Calculated properties

Zn₅Rh₆B (Immm, no. 71) was studied in PET-OMat-S (machine-learned potential), where its atomic volume equals 13 Å³ per atom.
ZnIn2Se4 (P-42m) was studied in PET-OMat-S (machine-learned potential), where its atomic volume equals 28 Å³ per atom. In experiments on ZnIn2Se4 (I-4), the volume is 26.60 Å³/atom (diffraction).
ZnAg₂Br₄ (P4̄2m, no. 111) was studied in BLYP+U, where its atomic volume equals 35 Å³ per atom.
MoW₂Nb₃ (P4mm, no. 99) was studied in PET-OMAD-S (machine-learned potential), where its atomic volume equals 16 Å³ per atom.
Within PBEsol, Al₃Ga₂PAs₄ (R3m, no. 160) is found to have an atomic volume of 22 Å³ per atom.
Within HSE06, α-quartz GeO₂ is found to have an atomic volume of 14 Å³ per atom. In the lab, GeO2 (P3121) shows a volume of 13.53 Å³/atom (diffraction).
Ta3Pd2 (I4/mmm) was studied in PBEsol (remark: doubtful: it relaxed to a cell whose proportions differ from the given one's by over 8%), where its atomic volume equals 16 Å³ per atom.
Within PBEsol, Ba₈S₇O (P3̄m1, no. 164) is found to have an atomic volume of 30 Å³ per atom.
Cu₂NiCo₄ (R3m, no. 160) was studied in PBEsol, where its atomic volume equals 11 Å³ per atom.
Within SevenNet-0+D3(BJ) (machine-learned potential), ZrHf2SeS5 (Cm) is found to have an atomic volume of 22 Å³ per atom.
Within PBEsol, Sr2AcYO4I2 (Amm2) is found to have an atomic volume of 24 Å³ per atom.
Ba2HgIn (Immm) was studied in PBEsol, where its atomic volume equals 35 Å³ per atom.
AuAgRh₂Ba₄N₂ (I4/mmm, no. 139) was studied in LDA, where its atomic volume equals 23 Å³ per atom.
AlRu₄Hf₃ (Pmmm, no. 47) was studied in r2SCAN+SOC, where its atomic volume equals 16 Å³ per atom.
CuPt₆Co₄Fe (Pmm2, no. 25) was studied in EAM (force field), where its atomic volume equals 13 Å³ per atom.
Sc4Zr5 (I4/mmm) was studied in r2SCAN, where its atomic volume equals 24 Å³ per atom.
tetragonal ReCsO₄ (I4₁/amd, no. 141) was studied in PET-OMat-S (machine-learned potential), where its atomic volume equals 23 Å³ per atom.
La₄N₂O₃ (C2/m, no. 12) was studied in SevenNet-0+D3(BJ) (machine-learned potential), where its atomic volume equals 19 Å³ per atom.
Sn₂ZrHf₅Ge (Amm2, no. 38) was studied in vdW-DF2, where its atomic volume equals 23 Å³ per atom.
Within PET-OMat-S (machine-learned potential), ordered NbAs₀.₅P₀.₅ (Imm2, no. 44) is found to have an atomic volume of 17 Å³ per atom.
Within HSE06, Pt₇Pd₅Sc₂Mg₂ (I4̄2m, no. 121) is found to have an atomic volume of 15 Å³ per atom.
ZnMg₃SeS₂Te (Pmm2, no. 25) was studied in PBEsol, where its atomic volume equals 25 Å³ per atom.
Zn₅SSe₃Te (R3m, no. 160) was studied in Stillinger-Weber (force field), where its atomic volume equals 24 Å³ per atom.
Ta2NbIn2Se6 (R32) was studied in MACE-MPA-0 (machine-learned potential), where its atomic volume equals 24 Å³ per atom.